Simulation summary

hybrid DFT (HSE06) predicts that LaRhO3 [Pnma] has a theoretical least direct gap of 2.14 eV and a theoretical band gap with spin-orbit coupling of 2.12 eV. When it is measured, the band gap is 1.35 eV and the band gap is 1.6 eV.

hybrid DFT (HSE06) predicts that B2 O6 S1 [Cc, no. 9] has a theoretical least direct gap of 8.63 eV.

hybrid DFT (HSE06) gives N2 O3 Ti3 [C2/c, no. 15] a theoretical least direct gap of 2.38 eV, a density of 4.31 g/cm³ and an energy above competing phases of 110 meV/atom.

hybrid DFT (HSE06) predicts that Ge1 Li2 Se2 Sr3 [P3̄m1, no. 164] has a theoretical least direct gap of 0.38 eV and a theoretical band gap with spin-orbit coupling of 0.00 eV.

hybrid DFT (HSE06) gives orthorhombic Cu2GeSe3 [Imm2] a theoretical least direct gap of 0.09 eV. When Cu2GeSe3 (Imm2) is measured, the band gap is 0.78 eV.

hybrid DFT (HSE06) predicts that Se22 W7 [P1, no. 1] has a theoretical least direct gap of 1.90 eV and a theoretical band gap with spin-orbit coupling of 1.57 eV.

hybrid DFT (HSE06) gives C5 N18 Na2 Th8 [I4/mmm, no. 139] a theoretical least direct gap of 2.41 eV and a theoretical band gap with spin-orbit coupling of 2.19 eV.

hybrid DFT (HSE06) gives Ba2 P3 W1 [C2/m, no. 12] a theoretical least direct gap of 0.56 eV.